We ran PBE+D3(BJ) on WMoSe4 (C2/m) and found that its volume is 20 Å³ per atom.
We ran SevenNet-l3i5 (machine-learned potential) on a Mg substitutional on Ga (Mg_Ga) (site 2 of 2) in InGaAlAs3 (Cm) (1 out of 6) and found that its substitution energy is -0.3 eV.
When wolframite InTaO4 (P2/c) is calculated with optB88-vdW, the volume is 12 Å³ per atom. In experiments on InTaO4 (P2/c), the volume is 11.98 Å³/atom (diffraction).
We ran WC on GaB3Sb2P2 (Cmm2) and found that its volume is 17 Å³ per atom.